Computed values

Measurements on SeCl4 (C2/c) find a formation enthalpy of -189 kJ/mol (298 K). Within PBE+D3, SeCl4 in C2/c is found to have a formation enthalpy of -0.49 eV atom⁻¹.

Experiment gives MgH2 (P42/mnm) a formation enthalpy of -74.7 kJ/mol (from hydrogen absorption/desorption, DSC and Sieverts). Within r2SCAN0, α-MgH2 in P42/mnm is found to have a formation enthalpy of -0.29 eV atom⁻¹.

bertrandite (Be4Si2O7(OH)2) was studied in revTPSS, where its formation enthalpy equals -2.46 eV atom⁻¹.

Within GGA-PBE, EuGa2Se4 in No. 70 is found to have a formation enthalpy of -1.03 eV atom⁻¹.

L12 CrPt3 in No. 221 was studied in RPBE, where its formation enthalpy equals -0.27 eV atom⁻¹.

Within r2SCAN0, kesterite Cu2ZnGeSe4 is found to have a formation enthalpy of -0.56 eV atom⁻¹.

TlAgSe2 in P-31m was studied in vdW-DF3-opt2, where its formation enthalpy equals 0.11 eV atom⁻¹.

CeMoO4Cl in No. 7 was studied in GGA-PBEsol, where its formation enthalpy equals -2.50 eV atom⁻¹.

In the lab, RhGe (Pnma) shows a formation enthalpy of -110 kJ/mol (by direct synthesis calorimetry). Within GGA-PBEsol, RhGe in Pnma is found to have a formation enthalpy of -0.58 eV atom⁻¹.

In experiments on NiWO4 (P2/c), the formation enthalpy is -270.9 kcal/mol, or -1.958 eV/atom (298 K). wolframite NiWO4 was studied in GGA-PBEsol, where its formation enthalpy equals -1.71 eV atom⁻¹.

CsTa3O6(SeO3)2 in No. 164 was studied in revPBE, where its formation enthalpy equals -2.01 eV atom⁻¹.

When YF3 (Pnma) is measured, the formation enthalpy is -1718.8 kJ/mol (298 K). orthorhombic YF3 in No. 62 was studied in vdW-DF3-opt2, where its formation enthalpy equals -4.33 eV atom⁻¹.